{"compound": "rhombohedral lanthanum aluminate", "space_group": "R-3c, rhombohedral", "method": "DD-r²SCANH with spin-orbit coupling", "calculated bandgap energy [eV]": 6.2, "measured": "band gap 5.6 eV (single crystal, optical measurement)"}
{"compound": "PtBe", "space_group": "P4/mmm", "method": "DFT (PBE)", "ΔH_f [eV atom⁻¹]": -0.7}
{"compound": "KPt", "space_group": "P63/mmc, hexagonal", "method": "DFT (PBE)", "net spin moment [μB/atom]": 0.0}
{"compound": "Pt2Pb3", "space_group": "P63/mmc, hexagonal", "method": "r2SCAN meta-GGA", "net spin moment [μB/atom]": 0.0}
{"compound": "Rh4B", "space_group": "Pm-3m", "system": "(100) surface", "method": "RPBE", "DFT-RPBE adsorption energy E_ads of N [eV]": -0.50, "DFT-RPBE adsorption energy E_ads of O [eV]": -0.36, "RPBE adsorption energy difference E_ads(N) − E_ads(O) [eV]": -0.15}
{"compound": "Be7Te5Se2", "space_group": "P21, monoclinic", "method": "HSE06 hybrid DFT", "ΔH_f [eV atom⁻¹]": -0.6}
{"compound": "Tb2Mo4Al3C3", "space_group": "C2/m, monoclinic", "method": "r2SCAN meta-GGA", "ΔH_f [eV atom⁻¹]": -0.4}
{"compound": "D022 NbPd3", "space_group": "I4/mmm, tetragonal", "system": "(112) surface", "method": "learned potential, on a structure that it relaxed and DFT didn't", "E_ads(C) from an ML potential on its own relaxed geometry without DFT relaxation [eV]": 2.69, "CH3 adsorption energy from a machine learning potential (structure relaxed with that potential, not DFT) [eV]": 0.16, "E_ads(C) − E_ads(CH3) (ML potential energies and geometry, not DFT-relaxed) [eV]": 2.53}
{"compound": "Cs2Pd3Hg4Tl", "space_group": "R-3m", "method": "r2SCAN meta-GGA", "ΔH_f [eV atom⁻¹]": -0.3}
{"compound": "matlockite-type SrClF", "space_group": "P4/nmm", "method": "r²SCAN+rVV10", "calculated bandgap energy [eV]": 6.4}
{"compound": "marcasite ruthenium diphosphide", "method": "r²SCAN+rVV10", "ΔH_f [eV atom⁻¹]": -0.7}
{"compound": "LiSmCu2P2", "space_group": "P-3m1, trigonal", "system": "(01-12) surface", "method": "r2SCAN meta-GGA", "surface energy γ [J m-2]": 0.8}